Simulation summary

crystal, symmetry, system, expt., theory, remark, computed min. direct gap [eV]
GeAsSe, Pnna, "sheet, 2 layers", -, LDA, -, 1.630
orthorhombic SiSn(100) surface, #44, H-capped slab of thickness 4.2 Å, -, PBEsol, -, 1.794
SnSSe, C2/m, -, -, HSE06, -, 1.746
monoclinic GeSiO4, #14, -, -, PBEsol+D3(BJ), -, 3.002
rhombohedral TlBiSeTe, #160, -, -, HSE06@PBE, -, 0.398
monoclinic YScO3, #11, -, -, r2SCAN, -, 4.878
3R-MoSe2, #160, "2D sheet, 2-layer slab", "bulk MoSe2 (P63/mmc): smallest direct gap 1.47 eV (single crystal, optical absorption)", HSE06@PBE, "doubtful: the step to a band edge, which was taken from another method's bands, may not hold here", 1.918
trigonal SnO2(0001) surface, #154, d_slab = 10.4 Å, SnO2 (P42/mnm): band gap 3.7 eV (n-type), MS2, -, 2.086
beta-Si3N4, P63/m, "(0001) surface, 5.8 Å film", "bulk Si3N4 (c (cubic), Fd-3m): band gap 4.8 eV", PBE0@PBE, -, 4.484
hexagonal BAs, #187, "2D sheet, 4-layer slab", "bulk BAs (zinc blende, F-43m): smallest direct gap 4.12 eV (300 K, spectroscopic ellipsometry)", rev-vdW-DF2, -, 0.544
Sc2AlN3, -, "(10-10)-oriented slab, ~8 Å thick ({211} of the parent cubic lattice), outermost Sc replaced by Y", -, r2SCAN+rVV10, -, 0.694
monoclinic HfZrO4(001) surface, #11, d_slab = 7.1 Å, -, revPBE, "doubtful: the cells may differ in a second way, such as a distortion that only some of them made, so their differences needn't come from the stated change", 3.594
tetragonal TiGeO4(001) surface, #113, d_slab = 11.8 Å, -, PBEsol, -, 1.552
orthorhombic tridymite (SiO2), C2221, "(110) surface, 13.1 Å film", "bulk SiO2 (P42/mnm): optical gap 8.75 eV (single crystal, 290 K, optical absorption threshold)", HSE06@PBE, -, 3.457
rhombohedral Al2AsSb(11-20) surface, #160, d_slab = 10.5 Å, -, PBE0@PBE, -, 2.296
Ga2Al2SiO8, C2/m, -, -, PBE0, -, 6.272